{"compound": "Mg4VN4", "space_group": "No. 215", "method": "PET-OMat-S (machine-learned potential)", "volume [A^3/atom]": 12.4}
{"compound": "GeTi2O6", "space_group": "No. 5", "method": "PBE", "volume [A^3/atom]": 17.6}
{"compound": "TaSnTe4", "space_group": "No. 10", "method": "PET-OMAD-S (machine-learned potential)", "remark": "doubtful: it includes the strain energy of another functional's geometry", "heat of formation [eV/atom]": -0.21}
{"compound": "fluorite-type NiSi2", "experiment": "volume = 13.17 Å³/atom (diffraction)", "method": "LDA+SOC", "volume [A^3/atom]": 12.7}
{"compound": "As4S4TeSe", "space_group": "No. 44", "system": "-3% uniaxial strain along [100]", "method": "LDA", "remark": "doubtful: it relaxed to a cell whose proportions differ from the given one's by over 8%", "strain energy per atom [meV atom⁻¹]": 7.114, "uniaxial stress (tension positive) [GPa]": -3.325}
{"compound": "Mo3P", "space_group": "No. 121", "experiment": "volume = 14.46 Å³/atom (173 K, diffraction)", "method": "PBEsol", "volume [A^3/atom]": 14.2}
{"compound": "Ag2MnSnS4", "space_group": "No. 121", "system": "-1% biaxial strain in the (001) plane", "experiment": "unstrained Ag2MnSnS4 (agmantinite, orthorhombic, Pmn21): density = 4.574 g/cm³ (calculated from X-ray cell)", "method": "PBEsol", "cell length a [Å]": 5.507, "c lattice constant [Å]": 11.82, "D_calc [g/cm3]": 4.796, "mean nearest-neighbor separation [Å]": 2.403, "minimum first-shell coordination distance d_min of Ag [Å]": 2.492, "longest Ag bond length in the first coordination shell [Å]": 2.492}
{"compound": "CdZnSSe", "space_group": "P3m1", "method": "PBE+D3(BJ)", "volume [A^3/atom]": 24.3}
{"compound": "HfVN2", "space_group": "No. 187", "method": "r2SCAN", "electronic density of states near the Fermi level (within about 0.2 eV) [states/eV per atom]": 0.626, "avg. Fermi velocity v_F [10⁵ m/s]": 3.780}
{"compound": "Zr6BSnSi", "space_group": "No. 174", "method": "PBEsol", "volume [A^3/atom]": 19.2}
{"compound": "HfVNi6", "space_group": "No. 187", "method": "PBEsol", "electronic density of states near the Fermi level (within about 0.2 eV) [states/eV per atom]": 0.729, "spin polarization P close to the Fermi level [%]": 19.90, "maximum spin magnetic moment on a single atom [μ_B]": 0.365}
{"compound": "In2PAs", "space_group": "P-4m2", "system": "+3.6% shear strain between [110] and [001]", "method": "PBEsol", "strain energy per atom [meV atom⁻¹]": 4.131, "σ_shear [GPa]": 1.388}